Compound	Symmetry	Case	Method	Remark	Result	expt.
trigonal CrGa2O4 (chromium gallium oxide)	P-3m1	-	rVV10	-	formation energy -1.81 eV per atom	-
tetragonal BaSb2O6	P4/mmm	-	MACE-MPA-0 (machine-learned potential)	-	formation energy -1.83 eV per atom	-
tetragonal MgBe2ZnS4 (magnesium beryllium zinc sulfide)	P-42m	-	DFT-PBEsol	-	wavenumber of the lowest-lying optical phonon at the Brillouin zone centre (negative if imaginary) 111.7 cm-1	-
monoclinic Ca3Zr2TiN6 (calcium zirconium titanium nitride)	C2/m	-	MACE-MPA-0 (machine-learned potential)	-	volume 12.9 Å3/atom	-
trigonal CaMgVI6 (calcium magnesium vanadium iodide)	P312	-1% biaxial strain in the (0001) plane	rVV10	-	maximum site-projected spin moment 2.722 Bohr magnetons; strain energy 1.148 meV atom⁻¹; mean in-plane normal stress in the tension-positive convention -0.522 GPa	-
InGa2BN4	R3m	-	DFT-r2SCAN	-	calculated density 6.046 g/cc; average nearest-neighbor distance 1.820 Å; a-axis length 3.136 Å; c 31.06 Å; average distance from the N site to its first coordination shell 1.932 Å	-
hexagonal NaIO3	P63	-	DFT-PBEsol	-	volume 16.3 Å3/atom	NaIO3 (Pna21): volume 14.94 Å³/atom (diffraction)
orthorhombic Sc-Ag-Zn-Sn compound ScAgZnSn	Pmmm	-	PET-OMat-S (machine-learned potential)	-	formation energy -0.34 eV per atom	-
α-CdP2	-	-2.4% biaxial strain in the (001) plane	M05-2X	-	theoretical direct band gap 4.255 eV	unstrained CdP2 (P43212): band gap 2.02 eV (single crystal, 293 K)
cubic Pd-In compound Pd3In	Pm-3m	+1% uniaxial strain along [001]	DFT-r2SCAN	without LO-TO splitting	highest phonon wavenumber at q = 0 (without LO–TO splitting) 196 cm-1	-
cubic PdSi2 (palladium silicide)	Fm-3m	on the lattice of NiSi2	DFT (LDA)	-	theoretical energy band gap 0.00 eV	-
cubic Zr-Ir-Co-Al compound ZrIrCoAl	F-43m	-	DFT-r2SCAN	-	magnetization M 0.25 μB per atom	-